Calculated properties

At the LDA level, Zr8FeNiCo2 (P422) (1 + 1 superlattice) shows a calculated band gap of 0.0 eV. According to HSE06, InCu3 (Pmmn, #59) has a V/N of 14 Å³ per atom. At the SevenNet-l3i5 (machine-learned potential) level, Al3RhCoMo (Pmma, #51) ((2+2) SL) shows a V/N of 13 Å³ per atom. According to r2SCAN+SOC, Fe3Co2Ir2Cu (P4mm) (1 + 1 superlattice) has a DOS within ~0.4 eV of EF of 0.560 states/eV per atom, a maximum local spin moment of 3.102 Bohr magnetons and a largest orbital moment magnitude on any atom of 0.065 Bohr magnetons. According to HSE06, Nb4ScZrHf2 (Cmm2, #35) ((1+1) SL) has a V/N of 20 Å³ per atom. According to r2SCAN+rVV10, WCo4Pt (F-43m) (remark: doubtful: it includes the strain energy of another functional's geometry) has a formation enthalpy of 0.0 eV per atom. At the PBEsol level, ordered Ta0.5Nb0.5V2 (F-43m, #216) shows a V/N of 15 Å³ per atom. According to PBEsol, ordered Hf0.5Ti0.5V2MoN2 (Pmm2, #25) ((1+1) SL) has a calculated band gap of 0.0 eV. According to PET-OMat-S (machine-learned potential), AlWTa2 (P4/mmm, #123) has a formation enthalpy of -0.1 eV per atom. According to r²SCAN, delafossite InAgO2 (remark: doubtful) has an orientationally averaged effective hole mass (harmonic average) of 1.195 m0. According to HSE06, MoPt2-type Pt2V has a formation enthalpy of -0.6 eV per atom. Experiment gives it a formation enthalpy of -111.6 kJ/mol (direct synthesis calorimetry at 1473 K). According to SevenNet-l3i5 (machine-learned potential), Sn2Co4CuMn (P4/mmm, #123) ((1+1) SL) has an elastic stiffness coefficient c44 of 74.84 GPa, a ν_VRH of 0.338, a longitudinal sound velocity vl (polycrystalline) of 4.678 km/s, an aggregate shear-wave velocity VS of 2.314 km/s and a Debye temperature derived from elastic moduli of 326.2 K. According to r2SCAN+rVV10, a 2D sheet of PbAt2 (bilayer, parallel stacking, At over Pb) has a length of lattice vector a of 4.612 Å, an average nearest-neighbor distance of 3.316 Å, a thickness d from the bottommost to the topmost atom of 11.30 Å and a vertical separation of the two layer centers of 7.350 Å. At the MACE-MPA-0 (machine-learned potential) level, Ga2In2PN2Sb (C2, #5) ((1+1) SL) shows a formation enthalpy of 0.0 eV per atom. According to AM05+U, CuFeSr2O4 (Amm2, #38) ((1+1) SL) has a DOS within ~0.4 eV of EF of 0.120 states/eV per atom, a spin polarisation near the Fermi level of 16.41 % and a maximum local spin moment of 3.637 Bohr magnetons. According to PBEsol, Cu4PbCaO6 (P2_1/m, #11) ((2+2) SL) has a bulk modulus B0 of 68 GPa. According to HISS, Al3PtCu (P2/m, #10) ((1+1) SL) has a calculated band gap of 0.0 eV. According to r2SCAN+D4, a 2D sheet of Po2Bi2S (parallel-stacked bilayer, Po on top of Po) has an E_vac − E_CBM of 4.3 eV. At the PET-OMAD-S (machine-learned potential) level, Ru2ZrSiGe (Pmmn, #59) ((2+2) SL) shows a Voigt–Reuss–Hill shear modulus of 60.57 GPa, an isotropic Young's modulus in the Voigt–Reuss–Hill (VRH) scheme of 162.9 GPa, a ν_VRH of 0.344, a longitudinal sound velocity vl (polycrystalline) of 5.552 km/s, an aggregate shear-wave velocity VS of 2.704 km/s and a Debye temperature derived from elastic moduli of 360.4 K. According to PBEsol, ordered Mo0.5W0.5N2 (P-6m2, #187) ((2+2) SL) has a formation enthalpy of -0.5 eV per atom. At the MS2 level, MnCo3Al2Ga2 (P4mm) (2 + 2 superlattice) shows a calculated band gap of 0.0 eV. At the SevenNet-0 (machine-learned potential) level, A-type Y2O3 (P-3m1) shows a V/N of 14 Å³ per atom. In experiments on Y2O3 (Ia-3), the volume is 14.91 Å³/atom (diffraction). According to MACE-MPA-0 (machine-learned potential), Co8VNbLu2 (P-4m2, #115) ((1+1) SL) has a V/N of 14 Å³ per atom. At the mBJ level, Sn2PbS2Se (Cmc2_1, #36) shows an orientationally averaged effective hole mass (harmonic average) of 0.363 m0.